[LDA] Sr2MgH6 (P-3m1): calculated min. direct gap = 2.831 eV
[HSE06] Mg2AlBiO6 (R3): calculated min. direct gap = 3.310 eV
[vdW-DF-cx] Zn3MoN4 (Pmn21): calculated min. direct gap = 2.370 eV
[r2SCAN50] ordered Cd0.6Hg0.4S0.8Te0.2 (Imm2), pressurized to 2 GPa: calculated min. direct gap = 3.052 eV
[r2SCAN+D3(BJ)] CaSn2Se3 (Immm), +1.5% shear strain between [001] and [010] (remark: doubtful: the cell may not be fully relaxed): calculated min. direct gap = 0.819 eV
[HISS+SOC] Ba3Sc2WO9 (P-3m1): calculated min. direct gap = 4.496 eV
[HSE06] wurtzite beryllium oxide, [11-20], [0001] shear strain component = +1.8%: calculated min. direct gap = 9.498 eV; vs expt.: unstrained BeO (P63mc): band gap 10.6 eV
[B3LYP] WSSe (R3m), +1.5% (0001) biaxial strain: calculated min. direct gap = 2.462 eV; vs expt.: WSSe (alloy, P63/mmc): optical gap 1.77 eV (1 layer, micro-photoluminescence peak)